Simulation summary

Q: What does PBE+D3(BJ) give for Ba3PBi (No. 187) (remark: doubtful: the gap is so narrow that the bands may be inverted)?
A: The harmonic average of the effective mass of holes over crystal directions is 0.924 m_0.

Q: What does PBE+D3(BJ) give for 3R-tungsten(IV) sulfide (No. 160)?
A: The atomic volume is 17 Å³/atom.
When it is measured, the volume is 17.74 Å³/atom (diffraction).